DFT results

We ran PBEsol+D3(BJ) on monoclinic In₂S₂Se (space group C2, No. 5) (remark: doubtful: it includes the strain energy of another functional's geometry) and found that its heat of formation is -0.6 eV atom⁻¹. We ran SevenNet-l3i5 (machine-learned potential) on a (100) slab of orthorhombic TiMo (space group Cmmm, No. 65) (7.9 Å slab) and found that its surface energy per unit area is 2.1 J/m2. When a sheet of VSe2 (space group P-3m1) (2 layers) is calculated with DFT-LDA (remark: doubtful), the workfunction is 5.3 eV. In experiments on VSe2 (P-3m1), the work function is 5 eV (film, 1 layer, 300 K, synchrotron photoemission). When η2-AlCu (space group C2/m, No. 12) is calculated with DFT (PBEsol), the unit cell dimension a is 11.93 Å, the b is 4.057 Å, the lattice constant c is 6.825 Å, the theoretical density is 5.546 g/cm^3, the ⟨dNN⟩ is 2.440 Å and the lattice angle β of the conventional cell is 124.8 deg. As measured, it has a density of 5.31 g/cm³ (η). We ran DFT (PBE) on tetragonal Hf₂TiZrO₈ (space group P4̄2m, No. 111) and found that its heat of formation is -3.3 eV atom⁻¹. When orthorhombic YSc₂AlN₄ (space group Pmmm, No. 47) is calculated with PET-OMAD-S (machine-learned potential), the ΘD (elastic) is 778.5 K. When rhombohedral In₂GaAlSe₆ (space group R3, No. 146) is calculated with PET-OMat-S (machine-learned potential), the heat of formation is -0.5 eV atom⁻¹. When a (100) slab of orthorhombic In₂GaTe₃ (space group Immm, No. 71) (4.3 Å slab) is calculated with DFT (PBE), the ⟨dNN⟩ is 2.884 Å, the geometric slab thickness excluding atomic radii is 3.025 Å and the min. internuclear distance is 2.834 Å. We ran DFT (PBE) on a neutral O vacancy in BiGaO3 (space group R3c) (30-atom cell) and found that its mean outward relaxation of the nearest neighbours around the defect is -0.055 Å and its maximum change in position of a host atom is 0.609 Å. We ran DFT (PBEsol) on orthorhombic Zn₃CdTe₂Se₂ (space group Cmm2, No. 35) and found that its hole eff. mass (directional harmonic avg.) is 0.179 m₀ and its ΔH_mix relative to Zn₃CdTe₄ (P4̄3m) and Zn₃CdSe₄ (P4̄3m) is 19.51 meV atom⁻¹. We ran MACE-MPA-0 (machine-learned potential) on a (100) slab of orthorhombic ZrGeO₄ (zirconium germanate) (space group Cmmm, No. 65) (9.8 Å slab) and found that its surface energy per unit area is 0.8 J/m2. When triclinic Rb₂Au₂I₃Cl₃ (space group P1, No. 1) is calculated with PET-OMat-S+D3(BJ) (machine-learned potential), the mean atomic volume is 35 Å3/atom. When Rb2PtC2 (space group P-3m1) is calculated with r2SCAN meta-GGA, the unit cell dimension a is 5.404 Å, the lattice constant c is 5.203 Å, the theoretical density is 4.921 g/cm^3, the ⟨dNN⟩ is 2.165 Å and the min. internuclear distance is 1.270 Å. As measured, it has a = 5.369, c = 5.224 Å (diffraction). We ran DFT (PBEsol) on Zr_Nb in orthorhombic TiNbB₂ (space group Amm2, No. 38) (1-in-7 replacement) (remark: doubtful: it relaxed to a cell whose proportions differ from the given one's by over 8%) and found that its energy of substitution is 0.6 eV. We ran TPSS on rhombohedral Al₇AsSb₆ (space group R3m, No. 160) (remark: doubtful: it includes the strain energy of another functional's geometry) and found that its heat of formation is -0.2 eV atom⁻¹. When CoZn (space group P-6m2) is calculated with DFT (PBEsol), the mean atomic volume is 12 Å3/atom. When InAs (space group I-4m2) (under -3% of biaxial strain in the (001) plane) is calculated with DFT (PBEsol), the unit cell dimension a is 4.175 Å and the lattice constant c is 6.288 Å. We ran r2SCAN+D3(BJ) on neutral Vac_Sb (6-fold site) in antimonselite (antimony triselenide) (supercell size: 40 atoms, chemical potential limit: Sb-rich) and found that its formation enthalpy is 3.0 eV. When monoclinic Ti₃ZrS₈ (space group P2/m, No. 10) is calculated with LAK (remark: doubtful: it includes the strain energy of another functional's geometry), the heat of formation is -1.5 eV atom⁻¹. When a neutral Zn vacancy (site 2 of 4) in MgZn7O8 (space group Amm2) (32-atom cell) is calculated with DFT-LDA, the net spin magnetisation per cell is 1.981 μ_B and the highest spin moment of any atom is 0.395 μ_B. When a (112̄0) slab of rhombohedral CoNi (space group R3̄m, No. 166) (7.3 Å slab) is calculated with DFT (PBEsol), the workfunction is 4.5 eV. We ran DFT (PBE) on a two-dimensional (2D) nanosheet of HfSn₃Se₂S₆ and found that its electron affinity (EA) is 5.8 eV. We ran AM05 on SnGeO4 (space group P21/c) and found that its calculated direct gap Eg,dir is 1.058 eV. We ran rSCAN on neutral Vac_Nb in tetragonal NbWMoSi₆ (space group I4mm, No. 107) (36 atoms/cell) and found that its DOS within ~0.4 eV of EF is 0.258 states/eV per atom.